* ordered W0.25Mo0.75N (P-6m2): PET-OMAD-S (machine-learned potential) elastic constant C44 222.7 GPa
* ordered VSe0.5S0.5 (P-6m2): PET-MAD-S 1.6 (machine-learned potential) elastic constant C44 140.5 GPa, Poisson's ratio (Hill average) 0.218, longitudinal speed of sound in a polycrystal 6.534 km/s, transverse speed of sound in a polycrystal 3.922 km/s, elastic Debye temperature 532.0 K
* β-brass (CuZn): DFT-LDA elastic constant C44 104.0 GPa, Poisson's ratio (Hill average) 0.383 [measured: C44 82.4 GPa (298 K, adiabatic), Poisson's ratio 0.356 (298 K, adiabatic, Hill average of single-crystal elastic constants, ultrasonic)]
* CrReO6 (P4mm): PET-OMAD-S (machine-learned potential) elastic constant C44 49.84 GPa, Poisson's ratio (Hill average) 0.242, longitudinal speed of sound in a polycrystal 6.234 km/s, transverse speed of sound in a polycrystal 3.639 km/s, elastic Debye temperature 515.6 K
* Janus SnSSe: MACE-MPA-0+D3(BJ) (machine-learned potential) elastic constant C44 9.24 GPa, Poisson's ratio (Hill average) 0.249
* Hf2WC3 (I4/mmm): MACE-MPA-0 (machine-learned potential) elastic constant C44 176.9 GPa
* ordered Si0.5Ge0.5 (P6_3mc), on the lattice of SiSn: MACE-MPA-0 (machine-learned potential) elastic constant C44 26.87 GPa, Poisson's ratio (Hill average) 0.100, longitudinal speed of sound in a polycrystal 4.565 km/s, transverse speed of sound in a polycrystal 3.042 km/s, elastic Debye temperature 328.6 K
* PbSn2SSe2 (P3m1): GGA-PBEsol elastic constant C44 50.50 GPa, Poisson's ratio (Hill average) 0.263, longitudinal speed of sound in a polycrystal 3.840 km/s, transverse speed of sound in a polycrystal 2.179 km/s, elastic Debye temperature 243.2 K
* NaMgBi (P4/nmm): PET-MAD-S 1.6 (machine-learned potential) elastic constant C44 17.42 GPa, Poisson's ratio (Hill average) 0.228, longitudinal speed of sound in a polycrystal 3.239 km/s, transverse speed of sound in a polycrystal 1.923 km/s, elastic Debye temperature 206.6 K
* Hg2Cd4Se3Te3 (P3m1): PET-MAD-S 1.6 (machine-learned potential) elastic constant C44 10.21 GPa, Poisson's ratio (Hill average) 0.364, longitudinal speed of sound in a polycrystal 3.041 km/s, transverse speed of sound in a polycrystal 1.406 km/s, elastic Debye temperature 148.2 K
* ordered HgS0.5Te0.5 (P-4m2): DFT-LDA (remark: doubtful) elastic constant C44 10.62 GPa, Poisson's ratio (Hill average) 0.406, longitudinal speed of sound in a polycrystal 2.940 km/s, transverse speed of sound in a polycrystal 1.172 km/s, elastic Debye temperature 128.5 K
* InGa2AsSb2 (I-4m2), on the lattice of InGa2PSb2: GGA-PBEsol elastic constant C44 34.46 GPa, Poisson's ratio (Hill average) 0.308, longitudinal speed of sound in a polycrystal 4.125 km/s, transverse speed of sound in a polycrystal 2.175 km/s, elastic Debye temperature 240.2 K
* cubic PbTiO3 (Pm-3m): r²SCAN elastic constant C44 108.1 GPa, Poisson's ratio (Hill average) 0.273, longitudinal speed of sound in a polycrystal 6.329 km/s, transverse speed of sound in a polycrystal 3.538 km/s, elastic Debye temperature 509.0 K [measured: C44 62 GPa (cubic paraelectric, 783 K); PbTiO3 (perovskite, P4mm): Poisson's ratio 0.2 (ceramic, approximate); PbTiO3 (P4mm): Debye temperature 337 K (polycrystal, calorimetric, specific heat)]
* Sr2ZrMnO6 (P4/mmm): PET-OMat-S (machine-learned potential) (remark: not the ground state) elastic constant C44 83.55 GPa
* SiFe2Al (Fm-3m): PET-OMat-S (machine-learned potential) elastic constant C44 129.5 GPa, Poisson's ratio (Hill average) 0.267, longitudinal speed of sound in a polycrystal 7.530 km/s, transverse speed of sound in a polycrystal 4.243 km/s, elastic Debye temperature 632.0 K
* K2BiNbO6 (P4/mmm): SevenNet-0 (machine-learned potential) elastic constant C44 61.56 GPa